Simulation summary

| Crystal | Space group | System | measured | Functional | Remark | Result |
|---|---|---|---|---|---|---|
| CuMn2O3 | I4/mmm | - | - | SevenNet-0 (machine-learned potential) | - | incompressibility 141 GPa |
| anatase titanium dioxide | I4_1/amd | under 3 GPa | TiO2 (anatase, I41/amd) at ambient pressure: band gap 3.2 eV | GW (G0W0@PBE) | - | theoretical energy gap 3.6 eV |
| Cu3P | P-3m1 | - | - | SCAN | - | near-Fermi-level density of states (DOS, window half-width ≈ 0.2 eV) 0.236 states/eV per atom |
| Mg2TiGeO6 | R3 | (0001) plane strained biaxially by +1.5%, remaining dimensions unchanged | - | rigid-ion Morse (force field) | - | strain energy 6.734 meV/atom; direction-averaged in-plane stress σip (positive for tension) 6.775 GPa |
| Ta2Si3C5 | P3m1 | +1.5% uniaxial strain along [0001] | - | rev-vdW-DF2 | - | near-Fermi-level density of states (DOS, window half-width ≈ 0.2 eV) 0.230 states/eV per atom |
| ordered Ga0.4In0.6P0.6As0.4 | Imm2 | - | - | GFN1-xTB (tight binding) | - | cell volume per atom 25 A^3/atom |
| smithsonite (ZnCO3) | R-3c | +1% uniaxial strain along [1-100] | unstrained ZnCO3 (R-3c): volume 9.39 Å³/atom (diffraction) | PBEsol | - | cell volume per atom 9 A^3/atom |
| ZrGeSi2O8 | C2 | - | - | SevenNet-0 (machine-learned potential) | - | enthalpy of formation -2.6 eV/atom |
| Pb2ZrSnO6 | Amm2 | - | - | MACE-MPA-0 (machine-learned potential) | without LO-TO splitting | highest Γ-point phonon frequency 705 1/cm |
| B4N3P | P-6m2 | - | - | r2SCAN+D3(BJ) | doubtful: the gap is so narrow that the bands may be inverted | mh* (harmonic average over directions) 0.046 mₑ |
| wurtzite copper(I) chloride | - | - | CuCl (F-43m): shear modulus 8.9 GPa, Young's modulus 24.8 GPa | CHGNet 0.3.0 (machine-learned potential) | - | Hill-averaged shear modulus GH 12.21 GPa; Young's modulus (Voigt–Reuss–Hill average) 34.21 GPa; stiffness matrix element C11 79.61 GPa; stiffness matrix element C12 52.76 GPa; stiffness matrix element C13 42.98 GPa; stiffness matrix element C33 81.73 GPa |
| WTiMo2Te8 | Pmm2 | - | - | vdW-DF-cx | doubtful: it includes the strain energy of another functional's geometry | enthalpy of formation -0.2 eV/atom |
| SnCd4SeTe4 | R3m | - | - | LDA | - | enthalpy of formation -0.3 eV/atom |
| VTi3Si4 | Pmmm | biaxially strained by +0.5% in the (001) plane | - | MACE-MPA-0 (machine-learned potential) | - | strain energy 0.348 meV/atom; direction-averaged in-plane stress σip (positive for tension) 0.789 GPa |
| ordered CdSe0.2Te0.8 | I4/mmm | - | CdSe0.2Te0.8 (alloy, F-43m): band gap 1.43 eV (photoluminescence) | r2SCAN | - | theoretical energy gap 0.0 eV |
| wurtzite lithium bromide | P6_3mc | - | LiBr (Fm-3m): volume 20.81 Å³/atom (diffraction) | WC | - | cell volume per atom 25 A^3/atom |
| GaBP2 | P-4m2 | biaxially strained by -2% in the (001) plane | - | B3LYP | - | theoretical Eg^dir 2.156 eV |
| Zr2NbN3 | P-3m1 | - | - | WC | - | enthalpy of formation -1.9 eV/atom |
| TiSi2O6 | C222 | - | - | HSE06 | - | theoretical energy gap 6.0 eV |
| ordered Cd0.2Hg0.8Se | I-4m2 | - | - | PBE | - | cell volume per atom 31 A^3/atom |
| AuBiSn2O6 | Pmm2 | - | - | PBE | - | theoretical Eg^dir 0.789 eV |
| Cr2ZrTiN4 | Pmm2 | - | - | PBEsol | - | enthalpy of formation -1.2 eV/atom |
| Rh2O3(II)-type alumina | - | - | Al2O3 (α, R-3c): band gap 8.7 eV (single crystal) | LAK | - | theoretical Eg^dir 6.834 eV |
| HfZr6VN8 | P2/m | - | - | PET-OMat-S (machine-learned potential) | - | softest optical mode frequency at q = 0 (negative if unstable) 65.34 1/cm |